First-principles data

Formula, Symmetry, Case, Theory, Remark, Result, expt.
trigonal HfZnCu2O4, P-3m1, -, MACE-MPA-0 (machine-learned potential), -, volume per atom 13.1 Å3/atom, -
tetragonal TiHfSr3O7, I4mm, -0.75% strain applied along the [001] axis, MACE-MPA-0 (machine-learned potential), -, total energy per atom referenced to zero strain 0.527 meV per atom; longitudinal stress in uniaxial tension (+) or compression (−) -1.601 GPa, -
MgAl2SiO6, P-6m2, -, vdW-DF-C09, -, volume per atom 9.6 Å3/atom, -
monoclinic BiSb3SeTe5, Cm, (100)-plane biaxial strain: -2.4%, r2SCAN+D3(BJ), doubtful: the gap is so narrow that the bands may be crossed or inverted, computed bandgap energy 0.06 eV, -
trigonal Sn2Ge7C3, P3m1, -, GGA-PBE, -, volume per atom 19.7 Å3/atom, -
orthorhombic W4GeSi7, Amm2, -, MACE-MPA-0 (machine-learned potential), -, lowest zone-center optical phonon frequency (negative if imaginary) 108.9 cm^-1, -
tetragonal Au2BaSe2, I4/mmm, -, r²SCAN, -, volume per atom 24.7 Å3/atom, -
rhombohedral GaSc3Cu2O8, R-3m, (11-20)-plane biaxial strain: +3%, PBEsol+U, -, largest local spin magnetic moment μ_spin 0.824 μ_B, -
orthorhombic Zn7S3Se2Te2, Imm2, -, Stillinger-Weber (force field), -, volume per atom 23.2 Å3/atom, -
CaFeF5, P21/c, -, PBE+U, -, volume per atom 14.8 Å3/atom, volume = 14.11 Å³/atom (diffraction)
orthorhombic SnSiO4, Cmmm, using the TiSiO4 cell parameters, B3LYP, -, computed minimum direct band gap 5.737 eV, -
GeSi2O6, C222, at 2 GPa, GGA-PBE, -, computed bandgap energy 4.58 eV, -
monoclinic SnCoNa2O4, C2/m, (001)-plane biaxial strain: +1%, PET-OMat-S (machine-learned potential), -, total energy per atom referenced to zero strain 1.416 meV per atom; avg. in-plane stress (+ = tension) 1.862 GPa, -
Ag3Cu3Sn2, Pmm2, -1% biaxial strain in the (100) plane, PET-MAD-S 1.6 (machine-learned potential), -, volume per atom 16.4 Å3/atom, -
tetragonal Pt5CoFe6, P4/mmm, -, DFT-LDA, doubtful: it includes the strain energy of another functional's geometry, E_f -0.10 eV atom⁻¹, -
monoclinic Sc2GeSiO7, Cm, -, SevenNet-0 (machine-learned potential), -, lowest zone-center optical phonon frequency (negative if imaginary) 91.31 cm^-1, -